Al3Ag2Sr (P6/mmm, hexagonal) by PBEsol => formation enthalpy -0.3 eV/atom
Ga2NaKSi2 (P4mm, tetragonal) by LAK (remark: doubtful) => D(E) averaged from about 0.2 eV below to about 0.2 eV above E_F 0.130 states/eV per atom
cubic perovskite FeSrO3, (110) in-plane biaxial strain of +3% by r2SCAN (remark: without LO-TO splitting) => top zone-centre optical mode 523 1/cm [experiment: unstrained FeSrO3 (cubic perovskite, Pm-3m): highest zone-centre phonon = 559 cm⁻¹ (300 K, far-infrared ellipsometry)]
PbSrBa2S4 (P2/m, monoclinic) by PBEsol => highest Gamma-point phonon wavenumber of the calculated cell 233.0 1/cm
ZnCdMg2O4 (P-42m, tetragonal) by DSH => computed band-gap energy 4.4 eV
K6O2S (P-31m) by HSEsol => computed band-gap energy 2.0 eV
Ni2Nb (Immm, orthorhombic) by PBEsol => compression modulus 219 GPa
Au2KP2 (I4/mmm, tetragonal) by PBEsol => D(E) averaged from about 0.2 eV below to about 0.2 eV above E_F 0.240 states/eV per atom, shear modulus (VRH average) 25.65 GPa, Young's modulus (Voigt–Reuss–Hill average) 69.81 GPa, C11 109.5 GPa, C12 69.79 GPa, C13 66.11 GPa
Li2GeSe3 (Imm2, orthorhombic) by HSE06 => lowest zone-center optical phonon frequency (negative if imaginary) 53.12 1/cm
Ni2B (I4/mcm, tetragonal) by PET-MAD-S 1.6 (machine-learned potential) => V/N 9 A^3/atom [experiment: volume = 8.82 Å³/atom (diffraction)]
MnCo2 (Fd-3m) by LDA => D(E) averaged from about 0.2 eV below to about 0.2 eV above E_F 1.443 states/eV per atom, spin polarisation of the electronic states near the Fermi level -10.06 %, largest local spin magnetic moment μ_spin 3.078 Bohr magnetons
AlAu3 (R-3m, rhombohedral) by HSE06 => D(E) averaged from about 0.2 eV below to about 0.2 eV above E_F 0.236 states/eV per atom